Calculated properties

| Crystal | Symmetry | Case | Theory | Volume [A^3/atom] | observed |
|---|---|---|---|---|---|
| NaNCO | R3m | at a pressure of 10 GPa | r²SCAN | 11.2 | NaNCO (R3m) at ambient pressure: volume = 13.93 Å³/atom (diffraction) |